Relaxed structures from a DFT study of Ni on C's site in Si2CN4 (Aea2)

They can include metastable forms and reference structures, such as a clean host or a free molecule. Learned potentials proposed many of the starting structures, and made any amorphous part.

A periodic cell (C11N48NiSi24, charge +1, atomic moments summing to 2.3 μB), relaxed in r2SCAN with forces of up to 0.17 eV/Å left:
84
Lattice="10.9346 0 0 5.4673 -6.963 -7.2743 5.4673 6.963 -7.2743" pbc="T T T"
C 16.37 0.017 -14.31
Ni 10.234 -0.064 -13.431
N 19.779 -1 -12.283
C 19.202 0.066 -11.982
N 13.847 -1.189 -11.859
C 13.67 0.003 -11.869
N 13.484 1.194 -11.812
N 18.749 1.141 -11.738
Si 13.165 -4.156 -9.701
Si 7.703 -4.107 -9.737
Si 10.439 -2.82 -9.707
Si 15.888 -2.839 -9.711
Si 11.441 2.831 -9.719
Si 16.94 2.791 -9.735
Si 14.189 4.139 -9.71
Si 8.711 4.157 -9.713
N 10.787 -1.185 -9.486
C 10.913 0.015 -9.497
C 16.447 -0.033 -9.496
N 11.021 1.215 -9.466
N 16.583 1.164 -9.492
N 16.328 -1.232 -9.447
N 11.649 -3.788 -8.951
N 17.108 -3.828 -8.958
N 8.916 -3.164 -8.961
N 14.375 -3.175 -8.953
N 7.507 3.169 -8.963
N 12.964 3.169 -8.977
N 15.699 3.703 -8.975
N 10.234 3.818 -8.969
Si 6.015 -4.07 -7.27
Si 11.467 -4.146 -7.277
Si 8.757 -2.822 -7.284
Si 14.188 -2.814 -7.285
Si 7.723 2.768 -7.3
Si 13.098 2.784 -7.31
Si 15.893 3.92 -7.307
Si 10.395 4.166 -7.292
C 8.251 -0.029 -7.059
C 13.588 -0.034 -7.058
N 8.211 1.175 -7.081
N 13.46 1.162 -7.063
N 11.025 -5.746 -6.992
N 8.293 -1.232 -6.979
N 13.695 -1.234 -6.993
N 10.783 5.782 -7.007
N 5.409 5.555 -6.945
N 5.283 -5.529 -6.67
N 14.372 3.687 -6.557
N 13.015 -3.858 -6.535
N 7.549 -3.828 -6.546
N 10.279 -3.13 -6.536
N 15.742 -3.05 -6.547
N 6.18 3.002 -6.537
N 11.615 3.194 -6.543
N 8.881 3.798 -6.54
Si 7.672 -4.149 -4.852
Si 10.387 -2.751 -4.859
Si 11.503 2.872 -4.86
Si 8.738 4.148 -4.86
Si 14.286 4.166 -4.918
Si 13.091 -4.122 -4.848
Si 4.924 -2.807 -4.841
Si 6.036 2.766 -4.832
N 10.715 -1.117 -4.595
C 11.007 0.054 -4.604
N 11.312 1.222 -4.555
N 5.214 -1.192 -4.5
C 5.446 -0.012 -4.527
N 5.668 1.17 -4.479
N 6.151 -3.772 -4.12
N 11.603 -3.728 -4.113
N 3.419 -3.238 -4.108
N 8.874 -3.147 -4.119
N 7.538 3.168 -4.103
N 12.99 3.396 -4.106
N 4.818 3.776 -4.118
N 10.247 3.775 -4.112
N 2.662 1.227 -2.362
C 2.746 0.023 -2.313
N 2.833 -1.179 -2.228
C 8.24 -0.008 -2.164
N 8.085 1.187 -2.159
N 8.401 -1.203 -2.094

A periodic cell (C11N48NiSi24, charge +1, atomic moments summing to 3.9 μB), relaxed in r2SCAN with forces of up to 0.14 eV/Å left:
84
Lattice="10.9346 0 0 5.4673 -6.963 -7.2743 5.4673 6.963 -7.2743" pbc="T T T"
C 16.377 0.018 -14.308
Ni 10.172 -0.032 -13.311
N 19.727 -1.031 -12.19
N 13.832 -1.186 -11.855
C 13.672 0.009 -11.875
C 19.178 0.057 -11.945
N 13.505 1.202 -11.827
N 18.763 1.162 -11.747
Si 13.16 -4.16 -9.703
Si 7.701 -4.106 -9.73
Si 10.437 -2.825 -9.711
Si 15.885 -2.836 -9.713
Si 11.438 2.826 -9.719
Si 16.939 2.792 -9.738
Si 14.185 4.136 -9.708
Si 8.711 4.165 -9.713
N 10.798 -1.192 -9.487
C 10.918 0.008 -9.494
C 16.454 -0.034 -9.499
N 11.021 1.209 -9.46
N 16.604 1.16 -9.506
N 16.324 -1.232 -9.44
N 11.643 -3.794 -8.953
N 17.108 -3.816 -8.961
N 8.914 -3.155 -8.96
N 14.372 -3.178 -8.958
N 7.502 3.181 -8.967
N 12.958 3.168 -8.975
N 15.689 3.687 -8.978
N 10.233 3.817 -8.97
Si 6.027 -4.067 -7.275
Si 11.464 -4.144 -7.276
Si 8.759 -2.801 -7.284
Si 14.191 -2.823 -7.287
Si 7.717 2.789 -7.302
Si 13.095 2.782 -7.308
Si 15.884 3.927 -7.313
Si 10.395 4.169 -7.292
C 8.258 -0.005 -7.065
C 13.607 -0.034 -7.056
N 8.217 1.199 -7.081
N 13.467 1.161 -7.065
N 11.027 -5.745 -6.989
N 8.304 -1.207 -6.992
N 13.734 -1.232 -6.987
N 5.303 5.59 -6.983
N 10.798 5.782 -7.005
N 5.526 -5.666 -6.821
N 7.547 -3.788 -6.542
N 13.007 -3.846 -6.535
N 10.279 -3.123 -6.538
N 15.723 -3.117 -6.538
N 6.178 3.024 -6.538
N 11.608 3.187 -6.543
N 14.365 3.687 -6.549
N 8.878 3.815 -6.543
Si 7.672 -4.143 -4.858
Si 10.377 -2.749 -4.86
Si 11.494 2.868 -4.861
Si 14.272 4.146 -4.905
Si 8.734 4.155 -4.861
Si 13.084 -4.106 -4.85
Si 4.922 -2.816 -4.848
Si 6.038 2.766 -4.836
N 10.703 -1.117 -4.588
C 10.993 0.053 -4.599
N 11.296 1.221 -4.55
N 5.239 -1.201 -4.531
C 5.462 -0.019 -4.549
N 5.679 1.164 -4.496
N 6.142 -3.792 -4.125
N 11.596 -3.724 -4.115
N 3.413 -3.223 -4.11
N 8.866 -3.142 -4.118
N 7.539 3.168 -4.105
N 12.982 3.37 -4.103
N 4.813 3.764 -4.12
N 10.244 3.78 -4.113
C 2.749 0.028 -2.296
N 2.664 1.231 -2.336
N 2.837 -1.174 -2.216
C 8.241 -0.011 -2.161
N 8.085 1.184 -2.157
N 8.402 -1.205 -2.09

A periodic cell (C11N48NiSi24, charge -4), relaxed in r2SCAN with forces of up to 0.31 eV/Å left:
84
Lattice="10.9346 0 0 5.4673 -6.963 -7.2743 5.4673 6.963 -7.2743" pbc="T T T"
C 16.444 0.048 -14.311
Ni 20.805 -0.14 -13.535
C 19.626 0.112 -12.075
N 13.922 -1.129 -11.884
C 13.699 0.059 -11.884
N 13.504 1.245 -11.803
N 19.112 1.289 -11.817
N 19.383 -0.944 -11.3
Si 7.773 -3.996 -9.752
N 10.826 1.252 -9.754
Si 11.418 2.843 -9.802
Si 13.204 -4.154 -9.702
Si 15.98 -2.806 -9.689
Si 10.498 -2.737 -9.672
Si 16.962 2.893 -9.699
Si 14.175 4.08 -9.675
Si 8.759 4.256 -9.712
C 10.869 0.058 -9.588
C 16.469 0.04 -9.48
N 16.667 1.23 -9.473
N 16.238 -1.146 -9.421
N 10.946 -1.128 -9.348
N 17.194 -3.765 -8.959
N 14.449 -3.219 -8.975
N 12.945 3.021 -9.041
N 10.278 3.851 -8.969
N 11.702 -3.746 -8.93
N 8.989 -3.096 -8.915
N 7.538 3.302 -8.945
N 15.699 3.792 -8.929
N 12.432 0.718 -7.434
Si 13.048 2.35 -7.411
Si 5.979 -4.337 -7.255
Si 11.518 -4.083 -7.251
Si 8.758 -2.763 -7.258
Si 14.271 -2.842 -7.297
C 13.148 -0.252 -7.276
Si 7.686 2.926 -7.274
Si 10.495 4.167 -7.29
Si 15.51 3.62 -7.155
N 13.849 -1.213 -7.076
C 8.254 0.08 -7.069
N 8.11 1.278 -7.091
N 11.067 -5.71 -7.014
N 8.398 -1.118 -6.979
N 10.846 5.812 -7.02
N 5.516 -5.846 -6.885
N 14.57 2.286 -6.806
N 7.562 -3.761 -6.555
N 15.788 -3.09 -6.569
N 11.718 3.206 -6.569
N 13.023 -3.745 -6.526
N 10.301 -3.087 -6.514
N 6.207 3.271 -6.495
N 8.961 3.841 -6.53
N 14.777 4.956 -6.412
Si 7.675 -4.092 -4.891
Si 4.951 -2.712 -4.914
Si 11.658 2.945 -4.873
Si 13.231 -4.147 -4.835
Si 10.443 -2.732 -4.829
Si 6.074 2.921 -4.823
Si 8.838 4.2 -4.848
Si 14.372 4.587 -4.794
N 5.308 -1.076 -4.636
N 10.75 -1.068 -4.584
C 5.539 0.106 -4.606
C 11.042 0.109 -4.593
N 5.8 1.276 -4.492
N 11.328 1.282 -4.544
N 11.677 -3.677 -4.094
N 6.181 -3.64 -4.149
N 8.922 -3.15 -4.109
N 3.444 -3.019 -4.115
N 7.625 3.235 -4.094
N 13.128 3.395 -4.138
N 10.361 3.844 -4.119
N 4.895 3.863 -4.041
N 2.766 1.322 -2.318
N 8.216 -1.255 -2.203
C 8.15 -0.05 -2.207
C 2.846 0.125 -2.235
N 8.032 1.155 -2.213
N 2.957 -1.076 -2.113

A periodic cell (C11N48NiSi24, charge +2), relaxed in HSE06 with forces of up to 0.12 eV/Å left:
84
Lattice="10.9346 0 0 5.4673 -6.963 -7.2743 5.4673 6.963 -7.2743" pbc="T T T"
C 16.411 -0.021 -14.323
C 13.673 -0.006 -11.897
C 19.101 -0.033 -11.854
N 13.477 1.177 -11.925
N 19.019 1.161 -11.887
N 13.864 -1.188 -11.836
N 19.18 -1.23 -11.767
Si 7.671 -4.263 -9.688
Si 13.119 -4.151 -9.677
Si 10.376 -2.837 -9.663
Si 15.792 -2.791 -9.724
Si 11.49 2.761 -9.669
Si 16.951 2.768 -9.698
Si 8.776 4.04 -9.677
Si 14.199 4.153 -9.685
N 16.365 -1.265 -9.351
C 16.512 -0.067 -9.414
C 10.907 -0.043 -9.409
N 11.198 1.12 -9.426
N 16.684 1.115 -9.413
N 10.61 -1.204 -9.341
N 17.019 -3.894 -8.934
N 11.61 -3.785 -8.927
N 8.868 -3.335 -8.912
N 14.33 -3.153 -8.925
N 7.496 3.217 -8.912
N 12.983 3.202 -8.926
N 10.254 3.693 -8.909
N 15.701 3.692 -8.944
N 16.358 -5.099 -8.207
N 16.494 5.802 -7.53
Si 11.461 -4.168 -7.256
Si 8.744 -2.83 -7.257
Si 14.127 -2.748 -7.254
Si 13.172 2.86 -7.251
Si 15.885 4.13 -7.298
Si 5.96 -3.854 -7.156
Si 7.678 2.817 -7.24
Si 10.428 4.12 -7.247
N 8.332 -1.205 -7.095
C 8.164 -0.015 -7.077
N 10.773 5.756 -7.053
N 11.097 -5.795 -7.007
N 13.705 -1.138 -7.042
C 13.658 0.061 -7.031
N 7.981 1.17 -7.025
N 13.612 1.257 -6.967
N 12.976 -3.782 -6.509
N 7.484 -3.746 -6.477
N 10.233 -3.207 -6.501
N 6.172 3.249 -6.483
N 11.658 3.18 -6.487
N 8.907 3.765 -6.505
N 14.378 3.874 -6.506
N 15.663 -3.001 -6.441
Si 13.141 -4.182 -4.847
Si 7.663 -4.148 -4.801
Si 10.41 -2.849 -4.828
Si 5.988 2.848 -4.812
Si 11.463 2.768 -4.836
Si 8.728 4.14 -4.839
Si 14.185 4.148 -4.808
Si 4.93 -2.754 -4.743
N 10.81 -1.229 -4.56
C 10.927 -0.038 -4.606
N 5.58 1.224 -4.586
N 11.052 1.156 -4.578
C 5.458 0.035 -4.532
N 5.326 -1.155 -4.418
N 6.14 -3.797 -4.073
N 11.622 -3.842 -4.092
N 3.413 -3.208 -4.071
N 8.885 -3.18 -4.08
N 13.005 3.07 -4.07
N 7.507 3.188 -4.076
N 4.768 3.809 -4.068
N 10.247 3.76 -4.092
N 3.123 -1.187 -2.243
C 2.685 -0.107 -2.159
C 8.235 0.005 -2.157
N 7.994 1.176 -2.166
N 8.501 -1.167 -2.09
N 2.09 0.981 -1.956
Ni 11.576 0.233 -0.899

A periodic cell (C11N48NiSi24, charge +2), relaxed in HSE06:
84
Lattice="10.9346 0 0 5.4673 -6.963 -7.2743 5.4673 6.963 -7.2743" pbc="T T T"
C 16.411 -0.023 -14.329
C 13.67 0.002 -11.905
C 19.105 -0.033 -11.862
N 13.468 1.184 -11.943
N 19.021 1.161 -11.894
N 13.862 -1.18 -11.84
N 19.189 -1.229 -11.78
Si 7.68 -4.254 -9.695
Si 13.126 -4.148 -9.675
Si 10.384 -2.837 -9.67
Si 15.796 -2.784 -9.726
Si 11.482 2.764 -9.677
Si 16.948 2.76 -9.704
Si 8.765 4.043 -9.675
Si 14.197 4.153 -9.682
N 16.384 -1.268 -9.352
N 10.624 -1.203 -9.351
C 16.515 -0.069 -9.423
C 10.922 -0.043 -9.42
N 11.217 1.118 -9.44
N 16.673 1.112 -9.431
N 17.027 -3.87 -8.942
N 11.616 -3.784 -8.927
N 8.877 -3.323 -8.919
N 14.333 -3.144 -8.925
N 7.485 3.212 -8.91
N 12.97 3.214 -8.926
N 10.241 3.68 -8.908
N 15.693 3.667 -8.942
N 16.366 -5.045 -8.185
N 16.448 5.716 -7.448
Si 11.467 -4.173 -7.257
Si 8.754 -2.832 -7.262
Si 14.125 -2.741 -7.252
Si 13.138 2.852 -7.254
Si 15.858 4.03 -7.284
Si 10.409 4.121 -7.252
Si 5.956 -3.798 -7.161
Si 7.677 2.799 -7.242
N 8.365 -1.206 -7.099
N 13.665 -1.141 -7.054
C 8.198 -0.019 -7.082
N 10.767 5.755 -7.063
N 11.106 -5.798 -7.007
C 13.624 0.057 -7.041
N 8.017 1.165 -7.028
N 13.582 1.252 -6.977
N 12.982 -3.786 -6.512
N 7.482 -3.725 -6.477
N 10.239 -3.215 -6.502
N 6.164 3.184 -6.48
N 11.63 3.177 -6.489
N 8.886 3.775 -6.508
N 14.357 3.843 -6.501
N 15.663 -2.948 -6.435
Si 13.14 -4.181 -4.849
Si 7.66 -4.137 -4.805
Si 10.409 -2.847 -4.83
Si 5.992 2.83 -4.8
Si 11.454 2.773 -4.836
Si 8.723 4.147 -4.84
Si 14.178 4.142 -4.807
Si 4.922 -2.746 -4.733
N 10.81 -1.227 -4.557
C 10.925 -0.035 -4.601
N 11.048 1.159 -4.569
C 5.46 0.027 -4.484
N 5.584 1.215 -4.543
N 5.326 -1.161 -4.361
N 6.135 -3.797 -4.08
N 11.621 -3.837 -4.094
N 3.407 -3.211 -4.069
N 8.884 -3.177 -4.078
N 12.995 3.08 -4.075
N 7.508 3.193 -4.073
N 4.767 3.806 -4.076
N 10.241 3.767 -4.095
N 3.127 -1.196 -2.237
C 2.722 -0.096 -2.186
C 8.251 0.007 -2.155
N 8.004 1.177 -2.169
N 8.527 -1.163 -2.084
N 2.168 1.004 -2.001
Ni 11.591 0.286 -0.885

A periodic cell (C11N48NiSi24, charge +1, net moment 3 μB), relaxed in HSE06 with forces of up to 0.12 eV/Å left:
84
Lattice="10.9346 0 0 5.4673 -6.963 -7.2743 5.4673 6.963 -7.2743" pbc="T T T"
C 16.379 0.014 -14.319
Ni 10.223 -0.037 -13.371
N 19.743 -1.016 -12.253
C 19.178 0.055 -11.975
N 13.842 -1.179 -11.875
C 13.673 0.008 -11.884
N 18.758 1.142 -11.769
N 13.49 1.193 -11.841
Si 13.169 -4.162 -9.698
Si 7.705 -4.109 -9.723
Si 10.443 -2.816 -9.704
Si 15.89 -2.839 -9.702
Si 11.441 2.834 -9.72
Si 16.943 2.786 -9.734
Si 14.187 4.135 -9.707
Si 8.71 4.161 -9.71
N 10.795 -1.177 -9.498
N 16.309 -1.223 -9.461
C 10.926 0.015 -9.504
C 16.449 -0.034 -9.51
N 11.041 1.208 -9.482
N 16.604 1.153 -9.515
N 11.655 -3.783 -8.951
N 17.115 -3.816 -8.955
N 8.926 -3.169 -8.957
N 7.504 3.178 -8.961
N 12.954 3.182 -8.967
N 15.69 3.68 -8.973
N 10.229 3.81 -8.965
N 14.382 -3.193 -8.946
Si 6.017 -4.064 -7.264
Si 11.467 -4.147 -7.278
Si 8.76 -2.813 -7.283
Si 14.186 -2.816 -7.282
Si 7.729 2.776 -7.3
Si 13.096 2.78 -7.306
Si 15.882 3.877 -7.308
Si 10.396 4.166 -7.29
C 8.275 -0.013 -7.075
C 13.58 -0.037 -7.074
N 8.225 1.184 -7.096
N 13.444 1.152 -7.084
N 11.045 -5.757 -7.012
N 8.329 -1.208 -7.007
N 13.702 -1.228 -7.014
N 5.319 5.542 -6.954
N 10.782 5.786 -7.018
N 5.324 -5.529 -6.689
N 7.551 -3.803 -6.539
N 13.009 -3.85 -6.53
N 10.277 -3.14 -6.529
N 15.73 -3.062 -6.539
N 6.191 3.01 -6.527
N 11.617 3.199 -6.538
N 14.372 3.671 -6.536
N 8.882 3.807 -6.535
Si 7.67 -4.143 -4.853
Si 10.386 -2.75 -4.856
Si 11.496 2.866 -4.857
Si 8.74 4.154 -4.855
Si 14.275 4.156 -4.896
Si 13.093 -4.115 -4.846
Si 4.925 -2.799 -4.84
Si 6.039 2.765 -4.823
N 10.71 -1.113 -4.598
C 10.994 0.053 -4.605
N 11.289 1.216 -4.562
N 5.213 -1.18 -4.5
C 5.45 -0.008 -4.521
N 5.678 1.166 -4.476
N 6.152 -3.761 -4.116
N 11.606 -3.722 -4.108
N 3.423 -3.237 -4.103
N 8.878 -3.154 -4.114
N 7.539 3.176 -4.097
N 12.98 3.378 -4.094
N 4.821 3.777 -4.115
N 10.248 3.776 -4.104
C 2.737 0.021 -2.293
N 2.64 1.216 -2.333
N 2.834 -1.175 -2.219
C 8.251 -0.013 -2.17
N 8.08 1.173 -2.175
N 8.428 -1.199 -2.099

A periodic cell (C11N48NiSi24), relaxed in HSE06 with forces of up to 0.10 eV/Å left:
84
Lattice="10.9346 0 0 5.4673 -6.963 -7.2743 5.4673 6.963 -7.2743" pbc="T T T"
C 16.402 -0.002 -14.349
Ni 10.936 -0.001 -13.799
N 19.24 -1.268 -11.966
N 13.566 1.268 -11.972
C 19.097 -0.078 -11.919
C 13.707 0.078 -11.921
N 13.85 -1.111 -11.827
N 18.951 1.112 -11.828
Si 13.158 -4.158 -9.719
Si 7.674 -4.133 -9.687
Si 10.434 -2.831 -9.743
Si 15.848 -2.79 -9.719
Si 11.438 2.829 -9.745
Si 16.952 2.794 -9.719
Si 14.194 4.135 -9.688
Si 8.714 4.16 -9.716
N 10.805 -1.193 -9.551
C 10.936 -0.001 -9.571
N 11.066 1.192 -9.551
C 16.402 0.003 -9.454
N 16.126 -1.16 -9.43
N 16.677 1.165 -9.419
N 11.649 -3.784 -8.961
N 17.117 -3.665 -8.957
N 8.929 -3.178 -8.97
N 12.941 3.178 -8.97
N 15.685 3.67 -8.955
N 10.223 3.78 -8.962
N 14.37 -3.214 -8.946
N 7.497 3.22 -8.949
Si 11.488 -4.164 -7.288
Si 6.033 -3.857 -7.269
Si 8.827 -2.75 -7.307
Si 14.156 -2.823 -7.285
Si 13.043 2.75 -7.307
Si 7.713 2.823 -7.29
Si 15.837 3.856 -7.266
Si 10.379 4.161 -7.288
N 13.55 -1.271 -7.073
N 8.547 -1.108 -7.107
C 13.453 -0.079 -7.117
C 8.417 0.079 -7.12
N 13.323 1.107 -7.116
N 8.321 1.271 -7.089
N 10.821 5.77 -7.053
N 11.048 -5.773 -7.047
N 5.646 -5.42 -6.757
N 5.292 5.418 -6.751
N 13.021 -3.887 -6.537
N 7.545 -3.569 -6.52
N 10.302 -3.168 -6.526
N 15.707 -2.94 -6.537
N 6.164 2.936 -6.537
N 11.567 3.167 -6.527
N 14.323 3.569 -6.52
N 8.847 3.884 -6.534
Si 13.144 -4.221 -4.855
Si 7.678 -4.064 -4.879
Si 14.191 4.065 -4.879
Si 8.727 4.222 -4.853
Si 4.897 -2.766 -4.83
Si 10.432 -2.811 -4.844
Si 6.035 2.765 -4.829
Si 11.438 2.812 -4.845
N 10.847 -1.195 -4.572
C 10.934 0.001 -4.594
N 11.021 1.197 -4.566
C 5.469 0 -4.454
N 5.196 -1.163 -4.423
N 5.74 1.164 -4.412
N 11.629 -3.818 -4.116
N 6.157 -3.722 -4.132
N 3.406 -3.229 -4.105
N 8.903 -3.133 -4.098
N 12.966 3.134 -4.098
N 7.527 3.23 -4.108
N 4.777 3.723 -4.131
N 10.242 3.82 -4.116
N 2.879 -1.167 -2.227
C 2.696 0.016 -2.182
C 8.239 -0.014 -2.183
N 8.064 1.17 -2.231
N 8.414 -1.199 -2.089
N 2.511 1.199 -2.09

A periodic cell (C11N48NiSi24), relaxed in HSE06 with forces of up to 0.16 eV/Å left:
84
Lattice="10.9346 0 0 5.4673 -6.963 -7.2743 5.4673 6.963 -7.2743" pbc="T T T"
C 16.402 -0.001 -14.35
Ni 10.935 0 -13.692
N 19.248 -1.265 -11.964
N 13.557 1.266 -11.97
C 19.099 -0.076 -11.922
C 13.705 0.076 -11.924
N 13.852 -1.113 -11.835
N 18.95 1.113 -11.835
Si 13.159 -4.16 -9.719
Si 7.675 -4.13 -9.689
Si 10.435 -2.833 -9.744
Si 15.848 -2.79 -9.718
Si 11.436 2.832 -9.745
Si 16.953 2.794 -9.717
Si 14.193 4.131 -9.69
Si 8.712 4.161 -9.717
N 10.804 -1.193 -9.557
C 10.936 -0.001 -9.576
N 11.067 1.191 -9.556
C 16.401 0.002 -9.46
N 16.11 -1.156 -9.435
N 16.692 1.161 -9.425
N 11.65 -3.785 -8.962
N 17.118 -3.667 -8.958
N 8.931 -3.178 -8.972
N 12.939 3.178 -8.972
N 15.685 3.673 -8.956
N 10.22 3.783 -8.963
N 14.37 -3.216 -8.947
N 7.497 3.221 -8.948
Si 11.487 -4.163 -7.289
Si 6.028 -3.859 -7.27
Si 8.825 -2.754 -7.309
Si 14.155 -2.822 -7.288
Si 7.715 2.822 -7.29
Si 13.045 2.754 -7.309
Si 15.842 3.858 -7.267
Si 10.381 4.161 -7.289
N 13.551 -1.269 -7.075
N 8.557 -1.109 -7.112
C 13.449 -0.078 -7.12
C 8.422 0.077 -7.123
N 13.312 1.108 -7.121
N 8.32 1.268 -7.09
N 10.818 5.771 -7.053
N 11.05 -5.773 -7.048
N 5.611 -5.41 -6.742
N 5.326 5.408 -6.736
N 13.02 -3.886 -6.538
N 7.545 -3.58 -6.525
N 10.301 -3.167 -6.528
N 15.704 -2.934 -6.539
N 6.166 2.93 -6.539
N 11.568 3.166 -6.528
N 14.324 3.58 -6.525
N 8.849 3.884 -6.536
Si 13.146 -4.216 -4.856
Si 7.679 -4.063 -4.88
Si 14.191 4.063 -4.88
Si 8.724 4.217 -4.855
Si 4.903 -2.767 -4.833
Si 10.435 -2.814 -4.847
Si 6.032 2.766 -4.832
Si 11.435 2.814 -4.847
N 10.842 -1.195 -4.572
C 10.934 0 -4.595
N 11.027 1.196 -4.567
C 5.468 0 -4.456
N 5.191 -1.162 -4.424
N 5.745 1.162 -4.413
N 11.631 -3.821 -4.115
N 6.16 -3.723 -4.131
N 3.41 -3.224 -4.107
N 8.906 -3.133 -4.099
N 12.963 3.134 -4.099
N 7.525 3.225 -4.109
N 4.775 3.723 -4.13
N 10.24 3.822 -4.116
N 2.88 -1.166 -2.226
C 2.691 0.017 -2.182
C 8.244 -0.015 -2.183
N 8.063 1.168 -2.229
N 8.424 -1.199 -2.091
N 2.502 1.199 -2.092

A periodic cell (C11N48NiSi24, charge -1, net moment 1 μB), relaxed in HSE06 with forces of up to 0.12 eV/Å left:
84
Lattice="10.9346 0 0 5.4673 -6.963 -7.2743 5.4673 6.963 -7.2743" pbc="T T T"
C 16.387 0.038 -14.332
Ni 10.778 -0.249 -13.943
C 13.691 0.061 -11.9
N 13.576 1.254 -11.901
N 13.807 -1.132 -11.846
C 19.033 -0.042 -11.813
N 18.881 1.155 -11.824
N 19.147 -1.232 -11.734
Si 7.734 -4.039 -9.767
Si 11.429 2.816 -9.751
Si 13.197 -4.157 -9.703
Si 10.474 -2.837 -9.734
Si 15.904 -2.738 -9.708
Si 16.943 2.897 -9.685
Si 14.17 4.128 -9.656
Si 8.74 4.211 -9.73
C 10.914 0.003 -9.595
N 10.93 1.204 -9.614
N 10.891 -1.196 -9.537
N 16.11 -1.082 -9.42
C 16.364 0.088 -9.445
N 16.6 1.264 -9.413
N 17.185 -3.61 -8.974
N 14.414 -3.202 -8.953
N 8.972 -3.133 -8.952
N 12.953 3.085 -8.98
N 7.518 3.273 -8.951
N 10.249 3.822 -8.97
N 11.691 -3.781 -8.938
N 15.702 3.818 -8.906
Si 11.492 -4.128 -7.265
Si 6.102 -4.047 -7.313
Si 14.236 -2.887 -7.275
Si 8.818 -2.742 -7.293
N 12.906 0.897 -7.268
Si 12.981 2.59 -7.32
Si 7.718 2.863 -7.294
Si 10.406 4.184 -7.291
Si 15.744 3.871 -7.175
N 5.856 -5.69 -7.093
C 13.391 -0.188 -7.132
C 8.357 0.081 -7.11
N 8.273 1.275 -7.127
N 10.827 5.806 -7.053
N 11.005 -5.729 -7.015
N 13.843 -1.282 -6.955
N 8.455 -1.112 -7.049
N 13.022 -3.86 -6.522
N 7.585 -3.657 -6.524
N 15.758 -3.169 -6.544
N 10.319 -3.097 -6.517
N 6.196 3.037 -6.533
N 11.566 3.18 -6.535
N 14.307 3.207 -6.51
N 8.879 3.891 -6.535
N 15.543 5.239 -6.189
Si 14.364 4.224 -5.039
Si 7.712 -4.081 -4.865
Si 4.942 -2.827 -4.871
Si 13.139 -4.177 -4.831
Si 10.431 -2.736 -4.831
Si 6.073 2.766 -4.831
Si 11.521 2.905 -4.831
Si 8.756 4.212 -4.848
N 5.246 -1.197 -4.59
N 10.776 -1.104 -4.567
C 5.542 -0.037 -4.59
C 10.936 0.09 -4.572
N 5.848 1.117 -4.533
N 11.087 1.277 -4.526
N 6.189 -3.744 -4.128
N 11.641 -3.713 -4.086
N 3.441 -3.211 -4.11
N 8.916 -3.123 -4.075
N 7.581 3.194 -4.1
N 13.044 3.25 -4.15
N 4.814 3.658 -4.079
N 10.285 3.893 -4.113
N 2.922 -1.111 -2.264
C 2.762 0.083 -2.261
C 8.173 -0.029 -2.164
N 8.085 1.166 -2.187
N 2.609 1.27 -2.217
N 8.246 -1.227 -2.093

A periodic cell (C11N48NiSi24, charge -3, net moment 1 μB), relaxed in HSE06 with forces of up to 0.21 eV/Å left:
84
Lattice="10.9346 0 0 5.4673 -6.963 -7.2743 5.4673 6.963 -7.2743" pbc="T T T"
C 16.395 0.042 -14.331
Ni 10.505 -0.246 -13.961
C 13.691 0.085 -11.9
N 13.605 1.278 -11.858
N 13.816 -1.11 -11.848
N 18.844 1.156 -11.732
C 19.119 -0.023 -11.602
N 19.334 -1.179 -11.393
Si 7.732 -4.008 -9.77
Si 13.185 -4.164 -9.706
Si 10.469 -2.809 -9.733
Si 15.922 -2.778 -9.677
N 10.898 1.215 -9.656
Si 11.44 2.821 -9.75
Si 16.94 2.893 -9.673
Si 14.162 4.103 -9.658
Si 8.754 4.237 -9.732
C 10.919 0.014 -9.6
N 10.938 -1.182 -9.495
N 16.115 -1.101 -9.411
C 16.395 0.065 -9.43
N 16.659 1.237 -9.394
N 17.186 -3.667 -8.966
N 12.958 3.055 -8.958
N 7.517 3.316 -8.953
N 10.258 3.823 -8.962
N 11.685 -3.768 -8.933
N 14.414 -3.237 -8.948
N 8.973 -3.117 -8.939
N 15.675 3.771 -8.904
N 12.731 0.799 -7.351
Si 6.105 -4.281 -7.281
Si 11.489 -4.118 -7.258
Si 14.258 -2.927 -7.261
Si 8.806 -2.712 -7.282
Si 13.027 2.493 -7.295
Si 7.698 2.939 -7.287
Si 10.438 4.182 -7.286
C 13.292 -0.251 -7.182
Si 15.615 3.832 -7.156
N 6.083 -5.851 -7.051
N 8.534 -1.045 -7.088
C 8.363 0.14 -7.124
N 8.212 1.329 -7.117
N 10.979 -5.722 -7.025
N 13.817 -1.31 -6.98
N 10.866 5.808 -7.044
N 15.772 -3.197 -6.553
N 13.018 -3.881 -6.505
N 7.573 -3.574 -6.512
N 10.324 -3.081 -6.507
N 6.199 3.181 -6.525
N 11.608 3.183 -6.537
N 8.909 3.906 -6.525
N 14.408 2.823 -6.433
N 15.034 5.187 -6.364
Si 14.351 4.263 -5.049
Si 7.694 -4.071 -4.896
Si 4.95 -2.82 -4.905
Si 6.057 2.814 -4.852
Si 13.15 -4.2 -4.809
Si 10.426 -2.735 -4.817
Si 11.526 2.929 -4.834
Si 8.757 4.236 -4.838
N 5.233 -1.165 -4.641
N 10.781 -1.093 -4.558
C 5.541 -0.008 -4.647
C 10.952 0.1 -4.569
N 5.868 1.144 -4.6
N 11.117 1.286 -4.537
N 13.02 3.347 -4.152
N 6.199 -3.694 -4.108
N 11.643 -3.705 -4.074
N 3.449 -3.194 -4.11
N 8.916 -3.132 -4.077
N 7.575 3.214 -4.099
N 4.82 3.694 -4.077
N 10.279 3.89 -4.102
N 2.71 1.301 -2.379
N 2.979 -1.083 -2.252
C 2.823 0.114 -2.316
N 8.199 -1.246 -2.174
C 8.136 -0.048 -2.201
N 8.027 1.148 -2.214
